First-principles data

Q: What does RPBE give for WTaZrSi6 (P2)?
A: The density of states within about 0.2 eV of the Fermi level is 0.306 states/eV per atom.

Q: What does DFT (r2SCAN) give for ordered Zr0.5Ti0.5Si (P21/m)?
A: The density of states within about 0.2 eV of the Fermi level is 0.266 states/eV per atom.

Q: What does rev-vdW-DF2 give for RePtSe4 (P3m1) (at 1.5 gigapascals)?
A: The density of states within about 0.2 eV of the Fermi level is 0.562 states/eV per atom, the spin polarisation near the Fermi level is 76.50 % and the largest spin moment on one atom is 0.843 μB.

Task: estimate the WC result for Nb2VGeSi5 (I4mm) (at 3 gigapascals).
Answer: density of states within about 0.2 eV of the Fermi level 0.345 states/eV per atom

Q: What does PBEsol+D3(BJ) give for NaCl-type BiLu ([111] axis strained uniaxially by +0.8%)?
A: The density of states within about 0.2 eV of the Fermi level is 0.152 states/eV per atom, the mean Fermi velocity is 8.039 10⁵ m/s, the energy relative to the unstrained cell is 0.355 meV/atom and the uniaxial stress, positive in tension is 0.527 GPa.

Q: What does r2SCAN+D3(BJ) give for SnHgSe3 (P3m1)?
A: The density of states within about 0.2 eV of the Fermi level is 0.454 states/eV per atom.

Task: estimate the DFT (PBE) result for NbTiBa2O6 (P4/mmm).
Answer: density of states within about 0.2 eV of the Fermi level 0.216 states/eV per atom

Q: What does DFT (PBEsol) give for V2GeO (Cmmm)?
A: The density of states within about 0.2 eV of the Fermi level is 0.725 states/eV per atom and the mean Fermi velocity is 2.998 10⁵ m/s.

Task: estimate the DFT (PBE) result for orthorhombic PtGe ((001) biaxial strain, ε = -0.5%).
Answer: density of states within about 0.2 eV of the Fermi level 0.275 states/eV per atom, energy relative to the unstrained cell 0.538 meV/atom and mean in-plane stress, positive in tension -1.073 GPa

Task: estimate the DFT (PBEsol) result for TaP (P-6m2).
Answer: density of states within about 0.2 eV of the Fermi level 0.152 states/eV per atom and mean Fermi velocity 4.017 10⁵ m/s

Task: estimate the DFT (r2SCAN) result for rhombohedral Sb (R-3m) ((10-10) biaxial strain, ε = -1.5%) (remark: doubtful: the k-mesh, or the interpolation on it, may be too coarse).
Answer: density of states within about 0.2 eV of the Fermi level 0.084 states/eV per atom

Q: What does PW91 give for BaPtSi3 (I4mm) (-0.5% uniaxial strain along [001])?
A: The density of states within about 0.2 eV of the Fermi level is 0.340 states/eV per atom.

As measured, Pt (Fm-3m) has a shear modulus of 61 GPa (fcc), a Young's modulus of 168 GPa (293 K), a C11 of 347 GPa (cubic, single crystal, 298 K) and a C12 of 254 GPa (extrapolated to 0 K).
Task: estimate the DFT (PBEsol) result for Pt (Fm-3m).
Answer: density of states within about 0.2 eV of the Fermi level 1.790 states/eV per atom, mean Fermi velocity 4.367 10⁵ m/s, shear modulus (Hill average) 66.02 GPa, Young's modulus (Hill average) 184.1 GPa, elastic constant C11 358.3 GPa and elastic constant C12 255.6 GPa

Q: What does DFT (PBE) give for SnTiAs2Te2 (Imm2)?
A: The density of states within about 0.2 eV of the Fermi level is 0.596 states/eV per atom.

Q: What does DFT-LDA give for Sn4SiGe3 (P3m1) (+3% biaxial strain in the (0001) plane)?
A: The density of states within about 0.2 eV of the Fermi level is 0.088 states/eV per atom, the energy relative to the unstrained cell is 17.84 meV/atom and the mean in-plane stress, positive in tension is 3.354 GPa.

Task: estimate the optB88-vdW result for GeBiInSe4 (I-4m2).
Answer: density of states within about 0.2 eV of the Fermi level 0.209 states/eV per atom

Q: What does r2SCAN+D3(BJ) give for ZrSnS2Se2 (Cm) (+1.2% biaxial strain in the (100) plane) (remark: doubtful)?
A: The density of states within about 0.2 eV of the Fermi level is 0.077 states/eV per atom.

When Ta (Im-3m) is measured, the plasma energy is 7.2 eV (295 K, Drude fit).
Q: What does DFT (PBE) give for bcc Ta?
A: The density of states within about 0.2 eV of the Fermi level is 1.351 states/eV per atom, the mean Fermi velocity is 5.885 10⁵ m/s, the Drude plasma energy (mean over directions) is 8.733 eV and the resistivity times mean free path, ρλ (mean over directions) is 4.284 10⁻¹⁶ Ω m².

Q: What does DFT (PBE) give for NiMnP (P-62m) ((0001) biaxial strain, ε = -3.6%)?
A: The density of states within about 0.2 eV of the Fermi level is 0.727 states/eV per atom, the spin polarisation near the Fermi level is -12.56 % and the largest spin moment on one atom is 1.835 μB.

Q: What does DFT (PBE) give for MoWO5 (I4mm) (on the lattice of HfWO5)?
A: The density of states within about 0.2 eV of the Fermi level is 0.463 states/eV per atom.

Q: What does DFT (PBEsol) give for NbZrHfN3 (Imm2) ([100] axis strained uniaxially by +1%)?
A: The density of states within about 0.2 eV of the Fermi level is 0.316 states/eV per atom, the energy relative to the unstrained cell is 1.225 meV/atom and the uniaxial stress, positive in tension is 3.735 GPa.

Task: estimate the DFT-LDA result for ordered Ta0.5Nb0.5Ru3 (P4/mmm) ([100] axis strained uniaxially by -1.5%).
Answer: density of states within about 0.2 eV of the Fermi level 1.164 states/eV per atom

Task: estimate the PBE+D4 result for Ba2Cu2PSb (P-6m2) (+3% biaxial strain in the (0001) plane) (remark: doubtful).
Answer: density of states within about 0.2 eV of the Fermi level 0.141 states/eV per atom

Task: estimate the PBE+U result for TaFeBa2O6 (P4/mmm).
Answer: density of states within about 0.2 eV of the Fermi level 0.027 states/eV per atom, spin polarisation near the Fermi level 46.88 % and largest spin moment on one atom 4.210 μB